Computed values

thortveitite-type Mn2P2O7 (C2/m, monoclinic) | DFT (r2SCAN) | maximum site-projected spin moment: 4.587 Bohr magnetons
CoRb2F6 (Fm-3m, cubic) | r2SCAN+rVV10 | maximum site-projected spin moment: 3.465 Bohr magnetons
Ga8RuU2 (P4/mmm, tetragonal) | DFT-LDA (remark: not the ground state; doubtful) | maximum site-projected spin moment: 0.712 Bohr magnetons
CoCu3Mn2O6 (C2/m, monoclinic) | DFT (r2SCAN) | maximum site-projected spin moment: 3.820 Bohr magnetons
Mg2CoAs2O8 (P-1) | AM05 | maximum site-projected spin moment: 2.580 Bohr magnetons
AgRuF6 (R-3, rhombohedral), uniaxial strain ∥ [0001]: +1.2% | PBEsol0 | maximum site-projected spin moment: 2.254 Bohr magnetons
Co2BO3F (R-3c, rhombohedral) | PBEsol+SOC (remark: not the ground state) | maximum site-projected spin moment: 2.584 Bohr magnetons | largest absolute orbital contribution to an atom's magnetic moment: 0.164 Bohr magnetons
CoCuCl3I (P1, triclinic) | hybrid DFT (HSE06) | maximum site-projected spin moment: 2.594 Bohr magnetons
VNiCo4S8 (R3m, rhombohedral) | hybrid DFT (HSE06) (remark: doubtful) | maximum site-projected spin moment: 2.423 Bohr magnetons
H6VO3F3 (R3m) | LDA+U | maximum site-projected spin moment: 1.839 Bohr magnetons
TlFeO3 (R-3, rhombohedral), strained +0.75% in shear between [1-100] and [11-20] | hybrid DFT (HSE06) | maximum site-projected spin moment: 2.874 Bohr magnetons
Mn2CrI6 (C2/m, monoclinic) | hybrid DFT (HSE06) | maximum site-projected spin moment: 4.626 Bohr magnetons
SnCoTiLi (F-43m, cubic), constrained to the LiTiRhSn lattice | optPBE-vdW | maximum site-projected spin moment: 0.000 Bohr magnetons | Poisson's ratio (Voigt–Reuss–Hill average): 0.255 | aggregate compressional wave velocity VP: 4.691 km s⁻¹ | aggregate shear-wave velocity VS: 2.690 km s⁻¹ | θD from the mean sound velocity: 355.2 K
VBaI4 (P2/m, monoclinic), up-up-down magnetic order | LDA+U | maximum site-projected spin moment: 2.780 Bohr magnetons | E − E(FM start): -0.574 meV per V atom
CrNaS2 (P-3m1, trigonal), constrained to the NaCrSe2 lattice | DFT (PBEsol) | maximum site-projected spin moment: 2.972 Bohr magnetons | magnetocrystalline anisotropy energy (positive for an easy axis): 0.014 meV atom⁻¹ | magnetocrystalline anisotropy energy per unit volume (positive values favor an easy axis): 0.113 MJ/m³ | mL (most magnetic element): -0.024 Bohr magnetons [observed: unstrained CrNaS2 (R-3m): ordered moment 2.48 μB (for Cr, powder neutron diffraction)]
CsCrTe2 (R3m), at 1.5 GPa | SCAN | maximum site-projected spin moment: 3.027 Bohr magnetons
V3Mg2O8 (C2/m, monoclinic), +3% (001) biaxial strain | GAM | maximum site-projected spin moment: 1.035 Bohr magnetons
IrZnF6 (P-31c, trigonal) | hybrid DFT (HSE06) | maximum site-projected spin moment: 0.630 Bohr magnetons
GdF3 (P63/m) | WC | maximum site-projected spin moment: 6.923 Bohr magnetons
PbMn4Se2Te3 (I-4m2) | hybrid DFT (HSE06) | maximum site-projected spin moment: 4.553 Bohr magnetons
C4H12CuN2O6 (C2/c) | TM | maximum site-projected spin moment: 0.632 Bohr magnetons
NiGeO3 (R-3) | DFT (PBEsol) | maximum site-projected spin moment: 1.531 Bohr magnetons | mh* (harmonic average over directions): 3.969 m_0
MnTcF6 (Fm-3m), spins alternating (001) planes | DFT (r2SCAN) | maximum site-projected spin moment: 4.581 Bohr magnetons | energy relative to the FM-initialized state: -2.34 meV per Mn atom
VNb3As4Te4 (C2, monoclinic), under an applied pressure of 8 GPa | hybrid DFT (HSE06) | maximum site-projected spin moment: 2.135 Bohr magnetons
V3TlSr4O12 (I4/mmm, tetragonal) | DFT (r2SCAN) | maximum site-projected spin moment: 0.900 Bohr magnetons
C12H12Br2Cl2CuN2 (P-1) | DFT-LDA | maximum site-projected spin moment: 0.438 Bohr magnetons
MnCN2 (R-3m, rhombohedral) | vdW-DF-C09 | maximum site-projected spin moment: 4.351 Bohr magnetons
C20H16Br4FeS8Se8 (P-1, triclinic), -0.8% (010) biaxial strain | HSE06+D3(BJ) | maximum site-projected spin moment: 4.000 Bohr magnetons
Fe3YBa2O8 (P4/mmm, tetragonal), -1.5% (100) biaxial strain | hybrid DFT (HSE06) | maximum site-projected spin moment: 4.252 Bohr magnetons [observed: unstrained Fe3YBa2O8 (P4/mmm): ordered moment 3.49 μB (for Fe, 295 K, neutron powder diffraction)]
ErRbS2 (R-3m, rhombohedral), under an applied pressure of 6 GPa | PBEsol+SOC | maximum site-projected spin moment: 2.633 Bohr magnetons | largest absolute orbital contribution to an atom's magnetic moment: 4.078 Bohr magnetons
NbVO4 (P2_1/m, monoclinic), strained +4.5% in shear between [001] and [100] | hybrid DFT (HSE06) | maximum site-projected spin moment: 1.726 Bohr magnetons
β-O, under an applied pressure of 1 GPa | DFT-LDA | maximum site-projected spin moment: 0.625 Bohr magnetons